{"formula": "VSbO4", "sg": "C2", "xc": "r²SCAN", "cell volume per atom [Å3/atom]": 12.5}
{"formula": "PtZnGe", "sg": "F-43m, No. 216", "xc": "PBE", "D_calc [g/cm3]": 10.26, "energy above the convex hull of competing phases [meV/atom]": 30, "E_coh per atom [eV per atom]": 3.83, "DOS(EF) [per eV per atom]": 0.52}
{"formula": "Cu8Zn15Te6", "sg": "P-4m2", "xc": "r²SCAN", "D_calc [g/cm3]": 6.77, "E_coh per atom [eV per atom]": 2.51, "DOS(EF) [per eV per atom]": 0.169}
{"formula": "BaSnS2", "sg": "Pmn21, No. 31", "xc": "r2SCAN+rVV10", "total magnetic moment per atom [μ_B/atom]": 0.00}
{"formula": "NaLiSO4", "sg": "P1, No. 1", "xc": "r²SCAN", "cell volume per atom [Å3/atom]": 12.0, "expt.": "NaLiSO4 (P31c): volume = 11.83 Å³/atom (296 K, diffraction)"}
{"formula": "CaGa2SiO6", "sg": "P21/c", "xc": "r²SCAN", "conduction-band effective mass [mₑ]": 0.39}
{"formula": "PtGeSe", "sg": "Pmn21", "xc": "r²SCAN", "formation energy from the elements [eV per atom]": -0.58}
{"formula": "Li2WO4", "sg": "I41/amd", "xc": "r²SCAN", "cell volume per atom [Å3/atom]": 10.7, "expt.": "volume = 10.73 Å³/atom (diffraction)"}
{"formula": "ScHf2Ti5N8", "sg": "I4/mmm, No. 139", "case": "wavelength: 633, thickness: 10", "xc": "PBEsol, from the optical spectrum", "plasma frequency of the Drude term [eV]": 6.38}
{"formula": "CoNiSi4", "sg": "P4/mmm, No. 123", "xc": "r²SCAN", "electrical resistivity at 300 K [μΩ cm]": 6.4}
{"formula": "PbLaTe2I", "sg": "Pmm2, No. 25", "xc": "HSE06+D3", "total magnetic moment per atom [μ_B/atom]": 0.00}
{"formula": "CdBeF4", "sg": "I41/a, No. 88", "xc": "r²SCAN", "total magnetic moment per atom [μ_B/atom]": 0.00}
{"formula": "ε-GaSe", "xc": "r²SCAN", "conduction-band effective mass [mₑ]": 0.14, "expt.": "GaSe (phase not stated): electron mass = 1.6 m_e (along c, indirect-gap conduction band minimum)"}
{"formula": "Au2PbP2", "sg": "Cmcm, No. 63", "xc": "r2SCAN+rVV10", "formation energy from the elements [eV per atom]": -0.16}
{"formula": "monoclinic AlNbO4", "sg": "C2/m, No. 12", "xc": "r2SCAN+rVV10", "cell volume per atom [Å3/atom]": 11.7}
{"formula": "rock-salt ScP", "sg": "Fm-3m, No. 225", "xc": "r²SCAN", "total magnetic moment per atom [μ_B/atom]": 0.00}
{"formula": "PbSnCl4", "sg": "P2/m", "xc": "r2SCAN+rVV10", "total magnetic moment per atom [μ_B/atom]": 0.00}
{"formula": "α-glycine (C2H5O2N)", "sg": "P21/c, No. 14", "xc": "r2SCAN+D4", "total magnetic moment per atom [μ_B/atom]": 0.00}
{"formula": "Lu(H2PO2)3", "sg": "C2/m, No. 12", "xc": "r²SCAN", "ω_max(Γ) without LO-TO splitting [cm-1]": 2466}
{"formula": "Rb2ZnTiO4", "sg": "C2221", "xc": "HSE06", "calculated min. direct gap [eV]": 5.31}
{"formula": "CsLiZrSe3", "sg": "Cmcm, No. 63", "xc": "r²SCAN", "cell volume per atom [Å3/atom]": 27.7}
{"formula": "L12 LiAu3", "xc": "r²SCAN", "logarithmic average phonon frequency ω_log in r2SCAN [meV]": 8.5, "λ⟨ω²⟩ [meV²]": 53}
{"formula": "Au3Sc2InO6", "sg": "P63/mcm, No. 193", "xc": "r2SCAN+rVV10", "D_calc [g/cm3]": 8.82, "energy above the convex hull of competing phases [meV/atom]": 55, "E_coh per atom [eV per atom]": 5.32}
{"formula": "YBiO2Cl2", "sg": "P4/nmm, No. 129", "xc": "r2SCAN+D4", "cell volume per atom [Å3/atom]": 17.7}
{"formula": "LiPb2Br5", "sg": "C2/c", "xc": "r2SCAN+rVV10", "total (electronic + ionic) dielectric constant": 34.5}
{"formula": "Zr2N2ICl", "sg": "Pmm2, No. 25", "xc": "r2SCAN+rVV10", "D_calc [g/cm3]": 4.69, "energy above the convex hull of competing phases [meV/atom]": 40, "E_coh per atom [eV per atom]": 5.94}
{"formula": "SrTeO3", "sg": "Pc, No. 7", "case": "treated as non-magnetic", "xc": "r²SCAN", "cell volume per atom [Å3/atom]": 17.6, "expt.": "SrTeO3 (C2): volume = 17.89 Å³/atom (295 K, diffraction)"}
{"formula": "Li7SbS6", "sg": "R3", "xc": "r²SCAN", "total magnetic moment per atom [μ_B/atom]": 0.00}
{"formula": "SrHfAs2", "sg": "R-3m, No. 166", "case": "temperature: 300, grain: 50", "xc": "Boltzmann equation in PET-MAD, on a structure that the potential relaxed and DFT didn't", "coherence fraction κC/κL at 300 K (MLIP, BTE) [%]": 1, "Γ_4ph/Γ_total of heat-carrying modes (300 K, BTE, ML potential) [%]": 7, "Λ50 at 300 K (phonon BTE, MLIP) [nm]": 23.3, "a-axis lattice thermal conductivity at 300 K (BTE, machine-learned potential) [W/(m·K)]": 5.01, "κph,b (300 K, MLIP + BTE) [W/(m·K)]": 5.01, "κL,c(300 K) from MLIP + phonon BTE [W/(m·K)]": 4.35}
{"formula": "Ti2In5", "sg": "Cmmm, No. 65", "xc": "r²SCAN", "cell volume per atom [Å3/atom]": 21.7}
{"formula": "LaThB2N2", "sg": "Amm2, No. 38", "xc": "PBEsol", "logarithmic average phonon frequency ω_log [meV]": 37.6, "λ⟨ω²⟩ [meV²]": 620}
{"formula": "Y3GaS6", "sg": "Cmc21", "xc": "r²SCAN", "D_calc [g/cm3]": 3.83, "energy above the convex hull of competing phases [meV/atom]": -8, "E_coh per atom [eV per atom]": 5.31}